Calculated properties

At the r2SCAN+D3(BJ)-ATM level, BeZn2S3 (Imm2, no. 44) shows a calculated electronic band gap of 3.50 eV.

At the WC level, MgZn3Se3Te (P3m1, no. 156) shows a bulk modulus of 56 GPa.

Measurements on CuSeO3 (monoclinic, P21/c) find an ordered moment of 0.46 μB (for Cu, 1.5 K, neutron diffraction). According to PBEsol+SOC, copper selenite (P-1, no. 2) (remark: not the ground state) has a maximum spin magnetic moment on a single atom of 0.568 μB and a max. abs. orbital moment on a single atom of 0.061 μB.

At the PET-OMAD-S (machine-learned potential) level, Zn4Hf4Bi3Sb (I4mm, no. 107) shows an average volume per atom of 21.5 Å3/atom.

At the SevenNet-0 (machine-learned potential) level, ScGaSe2O6F2 (Pm, no. 6) (remark: without LO-TO splitting) shows a highest optical phonon frequency at Γ of 831 cm⁻¹.

According to rVV10, SnZr2S3Se3 (P3m1, no. 156) has a lowest zone-center optical phonon frequency (negative if imaginary) of 20.11 cm⁻¹.

At the r²SCAN level, EuMoCoP2 (I-4m2) (remark: doubtful: it relaxed to a cell whose proportions differ from the given one's by over 8%) shows a second-order elastic constant C13 of 75.18 GPa, a second-order elastic constant C33 of 65.23 GPa, a second-order elastic constant C44 of 39.59 GPa, a maximum spin magnetic moment on a single atom of 6.857 μB, a Poisson's ratio (Hill) of 0.327 and a polycrystalline longitudinal sound velocity of 4.101 km/s.

At the r²SCAN level, Pb2SeTe (Pmmn, no. 59) shows an average volume per atom of 32.2 Å3/atom.

At the EAM (force field) level, Ni5Al3 (Cmmm) shows an average volume per atom of 11.2 Å3/atom.

According to PBEsol, stannite copper zinc germanium sulfide (I-42m, no. 121) (+0.8% [001] uniaxial strain) has a strain-induced change in total energy of 0.224 meV/atom and an applied uniaxial stress (σ > 0 for tension) of 0.498 GPa.

According to HSE06, Zr2Ti2BiSb (I4mm, no. 107) has an enthalpy of formation of -0.58 eV per atom.

According to HSE06, Ba2La4SO7 (R3m, no. 160) (biaxially strained by +1.5% in the (0001) plane) has a lowest zone-center optical phonon frequency (negative if imaginary) of 54.14 cm⁻¹.

Experimentally, SrZrO3 (Pnma) has a density of 5.48 g/cm³. According to HSE06, strontium zirconate (Imma, no. 74) has a length of lattice vector a of 5.815 Å, a b-axis lattice constant of 8.165 Å, a c lattice constant of 5.824 Å, a calculated density of 5.449 g/cm³ and a nearest-neighbor distance averaged over all atoms of 2.173 Å.

At the r²SCAN level, BaCdIn3 (I-4m2, no. 119) (uniaxial strain ∥ [100]: +2%, transverse dimensions constant) shows an electronic DOS in a window of about ±0.2 eV centered on the Fermi energy of 0.335 states/eV per atom, a strain-induced change in total energy of 2.442 meV/atom and an applied uniaxial stress (σ > 0 for tension) of 1.167 GPa.

At the PET-OMAD-S (machine-learned potential) level, YPt2Zn (I4/mmm, no. 139) shows a lowest zone-center optical phonon frequency (negative if imaginary) of 83.20 cm⁻¹.

According to PBEsol, CaLu2O4 (Cmcm, no. 63) has a polycrystalline shear wave velocity of 2.852 km/s and a Debye temperature (elastic) of 401.7 K.

As measured, HfH2 (I4/mmm) has a volume of 8.79 Å³/atom (diffraction). According to PET-OMAD-S (machine-learned potential), epsilon-HfH2 (I4/mmm) has an average volume per atom of 8.5 Å3/atom.

According to r²SCAN, W2GaC (P6_3/mmc, no. 194) (pressurized to 1.5 GPa) (remark: without LO-TO splitting) has a highest optical phonon frequency at Γ of 627 cm⁻¹.

At the HSE06 level, Ba2SrAl2AsP3 (Cm, no. 8) shows an average volume per atom of 26.8 Å3/atom.

Measurements on unstrained MnTe (NiAs type, P63/mmc) find an ordered moment of 5 μB (for Mn). According to optB88-vdW+U, manganese telluride (Cmc2_1, no. 36) (+2.4% [100] uniaxial strain) has a maximum spin magnetic moment on a single atom of 4.537 μB, a strain-induced change in total energy of 1.699 meV/atom and an applied uniaxial stress (σ > 0 for tension) of 0.696 GPa.

At the r²SCAN level, cesium cadmium chloride (P6_3/mmc, no. 194) shows a lowest zone-center optical phonon frequency (negative if imaginary) of 25.25 cm⁻¹, a relative permittivity εr (electronic contribution, averaged over directions) of 2.825, a mean long-wavelength refractive index of 1.681 and a linear birefringence (e-ray index minus o-ray index) of 0.055.

According to r²SCAN, Sr2Bi2O7 (Imma, no. 74) (biaxially strained by +1% in the (010) plane) has a lowest zone-center optical phonon frequency (negative if imaginary) of 53.78 cm⁻¹.

At the EAM (force field) level, Ti3Mo2 (R-3m) shows an arithmetic mean of the Voigt and Reuss shear moduli of 67.55 GPa, a modulus of elasticity (Hill average) of 175.4 GPa, a second-order elastic constant C11 of 257.3 GPa, a second-order elastic constant C12 of 103.3 GPa, a second-order elastic constant C13 of 78.73 GPa and a second-order elastic constant C33 of 268.0 GPa.

According to r²SCAN, Na3MnH6 (R-3, no. 148) has an electron band mass of 2.22 m_0.

At the HSEsol level, BaMgPdCd (R3m) shows a Debye temperature (elastic) of 175.7 K.

According to LDA, NiCo2SiGe (P-6m2) (at 3 GPa) has an electronic DOS in a window of about ±0.2 eV centered on the Fermi energy of 0.837 states/eV per atom.

According to MACE-MPA-0 (machine-learned potential), TiIrRhGa (F-43m, no. 216) has a lowest zone-center optical phonon frequency (negative if imaginary) of 145.3 cm⁻¹.

At the r²SCAN level, RaBi2O6 (P-31m, no. 162) shows an average volume per atom of 18.2 Å3/atom.

At the HISS level, Mg2Pd2Ga (Immm, no. 71) (remark: without LO-TO splitting) shows a highest optical phonon frequency at Γ of 286 cm⁻¹.

At the r²SCAN level, InGa2AlP4 (I-42m, no. 121) shows a calculated density of 3.899 g/cm³, a nearest-neighbor distance averaged over all atoms of 2.387 Å, a length of lattice vector a of 5.564 Å, a c lattice constant of 11.14 Å and a mean distance d_avg of the 4 nearest atoms from the P site of 2.413 Å.

At the PET-OMat-S (machine-learned potential) level, Ti4CN3 (I4/mmm, no. 139) shows an arithmetic mean of the Voigt and Reuss shear moduli of 176.4 GPa, a modulus of elasticity (Hill average) of 432.1 GPa, a second-order elastic constant C11 of 534.9 GPa, a second-order elastic constant C12 of 130.0 GPa, a second-order elastic constant C13 of 133.7 GPa and a second-order elastic constant C33 of 494.7 GPa.

According to LDA, Ga2SeTe2 (Imm2, no. 44) (remark: without LO-TO splitting) has a highest optical phonon frequency at Γ of 265 cm⁻¹.